Calculated properties

Formula, Space group, System, Functional, Remark, Result, observed
Na4NpO5, I4/m, "substitutional N impurity at the O site (NO) (6-fold site), 1 of 15 replaced", HSE, doubtful, calculated largest spacing between adjacent energy levels near the Fermi level 2.069 eV, -
Mg2Cd4SeTe5, P3m1, -, HSE, -, calculated largest spacing between adjacent energy levels near the Fermi level 1.477 eV; calculated energy of the lowest unoccupied state relative to the highest occupied state 1.477 eV, -
InPS2Se2, P1, "substitutional Y impurity at the In site (YIn), 1 of 6 replaced", GGA-PBEsol, -, calculated largest spacing between adjacent energy levels near the Fermi level 1.660 eV; calculated energy of the lowest unoccupied state relative to the highest occupied state 1.660 eV, -
Cd7ZnS2Se6, Pm, -, r²SCAN+D3(BJ)-ATM, -, calculated largest spacing between adjacent energy levels near the Fermi level 1.182 eV; calculated energy of the lowest unoccupied state relative to the highest occupied state 1.182 eV, -
Ba3HfTi2O9, P-3m1, "substitutional vanadium impurity at the Ti site, 1 of 4 replaced", GGA-PBEsol, doubtful: the cell's symmetry or starting geometry may have kept it from a lower structure, calculated largest spacing between adjacent energy levels near the Fermi level 1.585 eV; calculated energy of the lowest unoccupied state relative to the highest occupied state 0.000 eV, -
bronze-phase titanium dioxide, -, "substitutional Pd impurity at the Ti site (PdTi) (5-fold site), 1 of 12 replaced", GFN1-xTB (tight binding), -, calculated largest spacing between adjacent energy levels near the Fermi level 1.877 eV; calculated energy of the lowest unoccupied state relative to the highest occupied state 1.877 eV, "TiO2 (TiO2 (B), C2/m): band gap 3.0 eV (n-type)"
LuH2O2Cl, Pnma, "substitutional N impurity at the O site (NO) (site 1 of 2), 1 of 16 replaced", DD-RSH-CAM, doubtful, calculated largest spacing between adjacent energy levels near the Fermi level 4.771 eV, -
CuSiO3 (copper metasilicate), Pmma, "substitutional Ti impurity at the Si site (TiSi), dopant: Ti, 12.5%", HSE06+D3, not the ground state, calculated largest spacing between adjacent energy levels near the Fermi level 3.763 eV; calculated energy of the lowest unoccupied state relative to the highest occupied state 3.763 eV; M_tot per cell 8 μB; maximum atom-resolved spin moment 0.752 μB, "undoped CuSiO3 (dehydrated dioptase, R-3): band gap 3.52 eV (powder, 300 K, UV-VIS reflectance)"
Cs2HfF4Cl2, C2/m, "neutral Cl monovacancy (VCl), periodic cell with 36 atoms", r²SCAN+D3(BJ)-ATM, -, calculated largest spacing between adjacent energy levels near the Fermi level 4.179 eV; calculated energy of the lowest unoccupied state relative to the highest occupied state 1.569 eV, -
Cs2NaTlF6, Fm-3m, -, DD-r²SCANH, -, calculated largest spacing between adjacent energy levels near the Fermi level 8.593 eV; calculated energy of the lowest unoccupied state relative to the highest occupied state 8.593 eV, -
Cs2Li3GaO4, Ibam, -, evGW0@r²SCAN, -, calculated largest spacing between adjacent energy levels near the Fermi level 6.473 eV; calculated energy of the lowest unoccupied state relative to the highest occupied state 6.473 eV, -
pyrite-type GeN2, -, "substitutional S impurity at the N site (SN), 1 of 16 replaced", HSE, -, calculated largest spacing between adjacent energy levels near the Fermi level 2.570 eV; calculated energy of the lowest unoccupied state relative to the highest occupied state 0.000 eV, -
AgAlTe2 (silver aluminum telluride), I-42d, "substitutional P impurity at the Te site (PTe), 1 of 16 replaced", HSE, -, calculated largest spacing between adjacent energy levels near the Fermi level 2.023 eV; calculated energy of the lowest unoccupied state relative to the highest occupied state 0.000 eV, undoped AgAlTe2 (I-42d): band gap 2.3 eV
MoNCl3 (molybdenum nitride trichloride), P-1, "neutral N monovacancy (VN) (site 2 of 2), periodic cell with 40 atoms", r²SCAN, -, calculated largest spacing between adjacent energy levels near the Fermi level 1.097 eV; calculated energy of the lowest unoccupied state relative to the highest occupied state 0.049 eV, -
MgPbS2, R-3m, "substitutional Al impurity at the Pb site (AlPb), 1 of 16 replaced", N12, -, calculated largest spacing between adjacent energy levels near the Fermi level 0.925 eV; calculated energy of the lowest unoccupied state relative to the highest occupied state 0.000 eV, -
AuO, I41/a, "S substituting for O, 1 in 16", GW (G0W0@r²SCAN), -, calculated largest spacing between adjacent energy levels near the Fermi level 1.173 eV; calculated energy of the lowest unoccupied state relative to the highest occupied state 1.173 eV, -